Co7Fe2Ni3 (Cm, no. 8)
functional: DFT (PBEsol)
ΔEf: 0.00 eV per atom

AsAuSe2Y4 (P-1, no. 2)
functional: DFT (PBEsol)
average volume per atom: 23.7 A^3/atom

C2SbSnZr4 (P-6m2, no. 187)
functional: r2SCAN meta-GGA
a-axis lattice constant: 3.418 Å
lattice parameter c: 14.30 Å
crystallographic density Dx: 7.226 g/cm3
mean nearest-neighbor separation: 2.510 Å
shortest C nearest-neighbour distance: 2.324 Å
longest C bond length in the first coordination shell: 2.329 Å

AsCCo2Cr4 (P-3m1, no. 164), in the unit cell of Cr4Zn2CAs
functional: HSE06 hybrid DFT
density of states N(E) averaged over approximately EF ± 0.2 eV: 0.392 states/eV per atom
spin polarization near the Fermi level: -4.26 %
largest atomic spin magnetic moment: 3.754 μ_B

NiAs-type BaO (P63/mmc)
functional: HSE06+BSE
R(589 nm): 14.01 %
real part of the complex refractive index at 589 nm: 2.197
experiment: BaO (Fm-3m): refractive index = 1.98 (at 589 nm, made by fusion)

MoOs3 (Pmmn, no. 59), +0.75% (100) biaxial strain
functional: PET-OMAD-S (machine-learned potential)
energy relative to the unstrained structure: 3.757 meV atom⁻¹
avg. in-plane stress (+ = tension): 5.378 GPa

Ca6LiN3Na2Te3 (C2/m, no. 12)
functional: PET-OMat-S (machine-learned potential)
remark: without LO-TO splitting
ω_max(Γ): 408 1/cm

copper(II) bromide (I-42d, no. 122)
functional: DFT (PBEsol)
average volume per atom: 25.2 A^3/atom
experiment: CuBr2 (C2/m): volume = 25.58 Å³/atom (293 K, diffraction)

Al3Fe5 (Im-3m, no. 229), -1% (001) biaxial strain
functional: DFT (PBEsol)
density of states N(E) averaged over approximately EF ± 0.2 eV: 0.951 states/eV per atom
spin polarization near the Fermi level: -43.42 %
largest atomic spin magnetic moment: 2.112 μ_B
magnetocrystalline anisotropy energy (positive for an easy axis): -0.009 meV atom⁻¹
magnetocrystalline anisotropy energy density (positive for an easy axis): -0.126 MJ/m³
orbital moment of the most magnetic element: 0.031 μ_B

stannite Cu2CdSiTe4 (I-42m), -3% biaxial strain in the (100) plane
functional: r2SCAN meta-GGA
average volume per atom: 27.3 A^3/atom

Cd2InSbO6 (R3), +2.25% uniaxial strain along [0001], other dimensions held
functional: DFT (PBEsol)
orientationally averaged effective hole mass (harmonic average): 2.060 m_e
energy relative to the unstrained structure: 3.192 meV atom⁻¹
uniaxial stress σ (positive in tension): 3.973 GPa

chalcopyrite lithium aluminum telluride, in the unit cell of LiGaTe2
functional: rSCAN
orientationally averaged effective hole mass (harmonic average): 0.465 m_e

InMnPd2 (Fm-3m, no. 225), +2% (001) biaxial strain
functional: DFT (PBEsol)
computed energy band gap: 0.00 eV

Ag2BeSiTe4 (I-42m, no. 121)
functional: mBEEF
ΔEf: -0.18 eV per atom

MgZn2S2Se (I4mm)
functional: DFT (PBEsol)
average volume per atom: 18.3 A^3/atom

Ti2GeN (P63/mmc)
functional: DFT (PBEsol)
average volume per atom: 12.5 A^3/atom

Br6Cs2Nb (C2/m, no. 12)
functional: r2SCAN meta-GGA
Cs-site bond length averaged over the 5 nearest neighbours: 3.837 Å

MgZn2 (C2/c, no. 15)
functional: r2SCAN+D4
density of states N(E) averaged over approximately EF ± 0.2 eV: 0.245 states/eV per atom

B3O15P3PbSr2 (C2, no. 5), ε_[100] = +1%, uniaxial
functional: MGGAC
computed energy band gap: 5.92 eV

AuPt2Sn4 (R-3m, no. 166), +3% (0001) biaxial strain, out-of-plane dimension fixed
functional: r2SCAN-L
density of states N(E) averaged over approximately EF ± 0.2 eV: 0.361 states/eV per atom

Ge3Hf2Nb2 (C2/m, no. 12)
functional: DFT (PBEsol)
average volume per atom: 17.8 A^3/atom

CHf3N2Zr (R3m, no. 160), ε_[11-20] = +4.5%, uniaxial
functional: DFT (PBEsol)
density of states N(E) averaged over approximately EF ± 0.2 eV: 0.407 states/eV per atom
energy relative to the unstrained structure: 19.81 meV atom⁻¹
uniaxial stress σ (positive in tension): 12.32 GPa

TbTe (Fm-3m), +2% biaxial strain in the (110) plane
functional: DFT (PBEsol)
remark: doubtful: the cells may be in different spin or electronic states, so their differences needn't come from the stated change
strain component in the direction normal to (110): -1.715 %

Au2In3Sb5 (C2/m, no. 12)
functional: DFT (PBEsol)
average volume per atom: 25.5 A^3/atom

C14H14Cl2N2OZn (P-1, no. 2)
functional: r2SCAN+D3(BJ)
remark: doubtful: the cell isn't fully relaxed
ΔEf: -0.25 eV per atom

C7H8N4S (P21, no. 4)
functional: r2SCAN+rVV10
remark: doubtful: it includes the strain energy of another functional's geometry
ΔEf: -0.07 eV per atom

C2FeLa (Cc, no. 9)
functional: r2SCAN+rVV10
magnetization M: 0.29 Bohr magnetons per atom

Fe4Ge4Hf2Ti (Immm, no. 71)
functional: DFT (PBEsol)
ΔEf: -0.49 eV per atom

FeIn3 (P42/mnm, no. 136), in the unit cell of RuIn3
functional: HSEsol
computed energy band gap: 0.00 eV

MoSe4Te2W2 (P3m1, no. 156), -0.75% (0001) biaxial strain
functional: DFT-LDA
orientationally averaged effective hole mass (harmonic average): 0.665 m_e

indium monosulfide (Pnnm, no. 58)
functional: HSE06 hybrid DFT
computed energy band gap: 2.55 eV
experiment: band gap = 1.9 eV (single crystal, 300 K, optical measurements)

AsCuOPd (P4/nmm, no. 129), +1.5% (001) biaxial strain
functional: r2SCAN meta-GGA
a-axis lattice constant: 3.976 Å
lattice parameter c: 8.460 Å
crystallographic density Dx: 6.478 g/cm3
mean nearest-neighbor separation: 2.237 Å
shortest O nearest-neighbour distance: 2.003 Å
longest O bond length in the first coordination shell: 2.003 Å